According to PET-MAD-S 1.6 (machine-learned potential), D022 TiAl3 in I4/mmm has a C44 of 100.2 GPa, a νH of 0.157, a longitudinal acoustic velocity (polycrystalline average) of 7.920 km s⁻¹, a polycrystalline transverse sound velocity of 5.052 km s⁻¹ and a θD from the mean sound velocity of 660.9 K. Experimentally, it has a C44 of 92 GPa (tetragonal, single crystal), a Poisson's ratio of 0.18 and a Debye temperature of 681 K (single crystal, 295 K, from elastic constants, ultrasonic velocities).
At the HSE06@PBE level, SnGeSi2O8 in Pmmm, #47 (+2.4% uniaxial strain along [010], other dimensions held) shows a computed band gap of 4.03 eV.
At the PBEsol level, Hf2TiC3 in I4/mmm, #139 shows a D(E) averaged from about 0.2 eV below to about 0.2 eV above EF of 0.139 states/eV per atom.
According to AM05, CaCoNiAs2 in I-4m2, #119 has a D(E) averaged from about 0.2 eV below to about 0.2 eV above EF of 0.819 states/eV per atom, a spin polarisation near the Fermi level of -33.01 % and a maximum site-projected spin moment of 0.625 μB.